Calculated properties

Calculations on MgSc3Rh3Zn2 [Amm2] with DFT-r2SCAN yield a formation energy of -0.70 eV/atom.
Calculations on CuNCO [P2_1/m] (under biaxial strain of -0.75% in the (001) plane) with HSE06+D3 yield a calculated band gap of 4.47 eV.
Calculations on WRu2Zn [Fm-3m] with SCAN yield a calculated band gap of 0.00 eV.
With MACE-MPA-0 (machine-learned potential), we obtain for LaY3Ge2Mo2O16 [C2] (+3% (010) biaxial strain, out-of-plane dimension fixed) an energy relative to the unstrained cell of 22.04 meV/atom and a mean in-plane stress, positive in tension of 8.421 GPa.
Calculations on InGaP2 [P3m1] (under biaxial strain of -3% in the (0001) plane) with DFT-r2SCAN yield an electron effective mass of 0.13 m_e. In experiments on InGaP2 (alloy, F-43m), the electron mass is 0.092 m_e (film, optically detected cyclotron resonance).
Calculations on RbSnTe2 [I4/mcm] with DFT-PBEsol yield a volume of 35.2 Å³/atom.
Calculations on BaAl2ZrO6 [P4/mmm] (at 5 GPa) with DFT-PBEsol yield a volume of 10.1 Å³/atom.
With DFT-r2SCAN, we obtain for CuTlTe2 [P-4m2] a formation energy of -0.18 eV/atom. When CuTlTe2 (phase not stated) is measured, the formation enthalpy is -72.6 kJ/mol (298 K, EMF).
Calculations on Ni2Cu4Al9 [P-3m1] (at 5 GPa) with DFT-HSE06 yield a density of states within about 0.4 eV of the Fermi level of 0.174 states/eV per atom.
With rVV10, we obtain for CH7P7S4 [Pc] a lowest optical phonon at the zone centre (negative if imaginary) of 22.50 cm⁻¹.
Calculations on BaCa3S4 [Cmmm] (Cmmm atomic arrangement) with B1WC yield a calculated band gap of 3.16 eV.
Calculations on V5Se4 [I4/m] (+1.5% biaxial strain in the (001) plane) with PET-MAD-S 1.6 (machine-learned potential) yield an energy relative to the unstrained cell of 4.561 meV/atom and a mean in-plane stress, positive in tension of 3.063 GPa.